{"compound": "Mg3BiAs2P", "space_group": "P-3m1", "method": "r2SCAN+rVV10", "density ρ [g/cc]": 4.82, "energy relative to competing phases [meV atom⁻¹]": 43, "atomisation energy per atom [eV/atom]": 3.06, "D(EF) [per eV per atom]": 0.09}
{"compound": "Sr5PtC2S2", "space_group": "C2/m", "method": "r2SCAN", "density ρ [g/cc]": 4.25, "energy relative to competing phases [meV atom⁻¹]": 39, "atomisation energy per atom [eV/atom]": 4.79, "D(EF) [per eV per atom]": 0.14}
{"compound": "Sc7HfO4N4", "space_group": "Cmmm", "method": "r2SCAN", "density ρ [g/cc]": 5.68, "energy relative to competing phases [meV atom⁻¹]": 31, "atomisation energy per atom [eV/atom]": 6.79, "D(EF) [per eV per atom]": 0.29}
{"compound": "intermetallic Ta2RhZn", "space_group": "P4/nmm", "method": "r2SCAN", "density ρ [g/cc]": 13.93, "energy relative to competing phases [meV atom⁻¹]": 26, "atomisation energy per atom [eV/atom]": 6.07, "D(EF) [per eV per atom]": 0.43}
{"compound": "potassium barium gallium germanide (K2Ba2GaGe2)", "space_group": "Pm", "method": "r2SCAN", "density ρ [g/cc]": 3.18, "energy relative to competing phases [meV atom⁻¹]": 38, "atomisation energy per atom [eV/atom]": 2.79, "D(EF) [per eV per atom]": 0.50}
{"compound": "cobalt nickel boride (Co2Ni4B)", "space_group": "P21/c", "method": "r2SCAN", "density ρ [g/cc]": 8.77, "energy relative to competing phases [meV atom⁻¹]": 42, "atomisation energy per atom [eV/atom]": 5.00, "D(EF) [per eV per atom]": 0.75}
{"compound": "zinc gallium tin nitride (ZnGa2SnN4)", "space_group": "Pc", "method": "r2SCAN", "density ρ [g/cc]": 6.37, "energy relative to competing phases [meV atom⁻¹]": 5, "atomisation energy per atom [eV/atom]": 4.06}
{"compound": "lithium telluride (Li3Te2)", "space_group": "P-3m1", "method": "r2SCAN", "density ρ [g/cc]": 3.79, "energy relative to competing phases [meV atom⁻¹]": 21, "atomisation energy per atom [eV/atom]": 2.91, "D(EF) [per eV per atom]": 0.06}
{"compound": "lead copper platinum oxide (PbCu2PtO4)", "space_group": "I4mm", "method": "r2SCAN+U", "density ρ [g/cc]": 6.96, "energy relative to competing phases [meV atom⁻¹]": 249}
{"compound": "Ni2WO4(O2)", "space_group": "Pbcn", "method": "r2SCAN+U", "density ρ [g/cc]": 6.75, "energy relative to competing phases [meV atom⁻¹]": 136}
{"compound": "Ba2GdRuO5N", "space_group": "I4mm", "method": "r2SCAN", "density ρ [g/cc]": 6.89, "energy relative to competing phases [meV atom⁻¹]": 170, "atomisation energy per atom [eV/atom]": 5.61}
{"compound": "GeW2O7", "space_group": "C2", "method": "r2SCAN+U+rVV10", "density ρ [g/cc]": 8.34, "energy relative to competing phases [meV atom⁻¹]": 54}
{"compound": "intermetallic Hf2Ti5", "space_group": "R-3m", "method": "r2SCAN", "density ρ [g/cc]": 7.43, "atomisation energy per atom [eV/atom]": 5.12, "D(EF) [per eV per atom]": 0.676}
{"compound": "iridium germanide (Ir6Ge)", "space_group": "R-3", "method": "r2SCAN", "density ρ [g/cc]": 20.34, "energy relative to competing phases [meV atom⁻¹]": 159, "atomisation energy per atom [eV/atom]": 6.60, "D(EF) [per eV per atom]": 0.89}
{"compound": "lithium chromium aluminum carbide (LiCr4AlC2)", "space_group": "Pmma", "method": "r2SCAN", "density ρ [g/cc]": 4.76, "energy relative to competing phases [meV atom⁻¹]": 120, "atomisation energy per atom [eV/atom]": 4.27, "D(EF) [per eV per atom]": 0.38}
{"compound": "tungsten iron silicide (WFe5Si2)", "space_group": "P-4m2", "method": "r2SCAN", "density ρ [g/cc]": 8.89, "atomisation energy per atom [eV/atom]": 5.14, "D(EF) [per eV per atom]": 0.651}
{"compound": "B6S", "space_group": "R-3m", "method": "r2SCAN+rVV10", "density ρ [g/cc]": 2.60, "energy relative to competing phases [meV atom⁻¹]": 34, "atomisation energy per atom [eV/atom]": 6.12}
{"compound": "baria", "space_group": "P-43m", "method": "r2SCAN", "density ρ [g/cc]": 4.26, "energy relative to competing phases [meV atom⁻¹]": 250, "atomisation energy per atom [eV/atom]": 4.95, "experiment": "BaO (Fm-3m): cohesive energy 5.04 eV per atom (with the zero-point motion left in, extrapolated to 0 K, from enthalpies of formation and atomisation); BaO (cubic, Fm-3m): density 5.992 g/cm³ (single crystal, 298 K)"}
{"compound": "cobalt palladium germanide (CoPd5Ge3)", "space_group": "Amm2", "method": "r2SCAN", "density ρ [g/cc]": 10.18, "energy relative to competing phases [meV atom⁻¹]": 43, "atomisation energy per atom [eV/atom]": 4.50, "D(EF) [per eV per atom]": 0.30}
{"compound": "manganese gallium boride (Mn3GaB)", "space_group": "Pm-3m", "method": "r2SCAN", "density ρ [g/cc]": 6.23, "energy relative to competing phases [meV atom⁻¹]": 158, "atomisation energy per atom [eV/atom]": 3.89, "D(EF) [per eV per atom]": 0.40}
{"compound": "yttrium copper oxide (Y2Cu2O5)", "space_group": "Pnma", "method": "r2SCAN+U", "density ρ [g/cc]": 5.16}
{"compound": "Ba3Fe3CrW3O18", "space_group": "P3", "method": "r2SCAN+U", "density ρ [g/cc]": 6.49, "energy relative to competing phases [meV atom⁻¹]": 169}
{"compound": "intermetallic BaAu", "space_group": "Fm-3m", "method": "r2SCAN", "density ρ [g/cc]": 7.54, "atomisation energy per atom [eV/atom]": 3.49, "D(EF) [per eV per atom]": 0.637}
{"compound": "bismuth cuprate", "space_group": "P4/ncc", "method": "r2SCAN+U", "density ρ [g/cc]": 8.57, "energy relative to competing phases [meV atom⁻¹]": -29, "experiment": "density 8.5 g/cm³ (kusachiite)"}